Computed values

According to r2SCAN meta-GGA, tetragonal HfNb14O33 (P-4m2) has a ρ_calc of 5.29 g/cm³, a decomposition energy (negative if stable) of 71 meV/atom, a cohesive energy of 6.79 eV atom⁻¹ and an electronic DOS g(EF) of 0.28 per eV per atom.
At the r2SCAN meta-GGA level, tetragonal Mn3Ni2Zn (P4/mmm) shows a mean atomic volume of 13 Å³/atom.
At the r2SCAN meta-GGA level, C14 Laves phase DyRe2 shows a minimum over directions of the r2SCAN phonon-limited resistivity ρ at room temperature of 43.03 μΩ·cm, a resistivity ratio of the least conductive to the most conductive direction at the r2SCAN level of 1.40, a phonon-limited electrical resistivity at 77 K from the Ziman formula of 10.23 μΩ·cm, a r2SCAN relative temperature coefficient of the electron-phonon resistivity, d(ln ρ)/dT, at room temperature of 0.348 % per K, a τ_Drude (300 K, r2SCAN) of 5.6 fs and a Drude plasma frequency calculated with r2SCAN of 4.07 eV.
According to r2SCAN+rVV10, InNbI3 (P-1) has a computed energy gap of 0.3 eV.
At the r2SCAN meta-GGA level, orthorhombic La3Cu9Zn2 (Immm) shows a shear modulus μ of 25 GPa and an E of 68 GPa.
At the r2SCAN meta-GGA level, orthorhombic ordered Ga1.5Al0.5O3 (Pna21) shows a computed energy gap of 3.6 eV. When Ga1.5Al0.5O3 (alloy, monoclinic beta, C2/m) is measured, the band gap is 5.15 eV (film, XPS energy loss onset).
According to r2SCAN meta-GGA, the (110) surface of tetragonal NbZn2Ga (P4/mmm) has a WF of 4.1 eV.
According to isotropic Eliashberg theory in PBEsol, tetragonal PdBi2 (I4/mmm) has a superconducting critical temperature Tc from the isotropic Eliashberg equations of 2.8 K. In the lab, it shows a superconducting temperature of 5 K (β, single crystal, electrical resistivity).
According to r2SCAN meta-GGA, the (100) surface of monoclinic CoMn3N4 (C2/m) has a surface formation energy of 2.2 J/m^2.
According to r2SCAN meta-GGA, trigonal Li2AcAlS4 (P3121) has a bulk modulus K of 50 GPa.
At the Boltzmann equation in PET-MAD, on a structure that the potential relaxed and DFT didn't level, tetragonal lanthanum vanadate (I41/amd) (temperature: 300) shows a relative weight of the Wigner coherence term in κ_lat at room temperature (BTE with an ML interatomic potential) of 4.89 %, a 4ph share of the total scattering rate of heat-carrying phonons at room temperature (phonon BTE with an ML potential) of 10.4 %, a thermal-conductivity-weighted median phonon mean free path at room temperature from the BTE with a machine-learning interatomic potential of 28.3 nm, a lattice contribution to the a-axis thermal conductivity at room temperature (MLFF + BTE) of 5.41 W/m·K, a phononic thermal conductivity κph parallel to the crystallographic b axis at room temperature from the BTE with a machine learning potential (MLP) of 5.41 W/m·K and a lattice thermal conductivity κL in the c direction at room temperature from the phonon BTE with a machine learning interatomic potential of 8.82 W/m·K.
At the r2SCAN+rVV10 level, SiS2 (Fdd2) shows a formation energy from the elements of -0.7 eV atom⁻¹. Experiment gives SiS2 (Ibam) a formation enthalpy of -0.8658 eV/atom (298 K).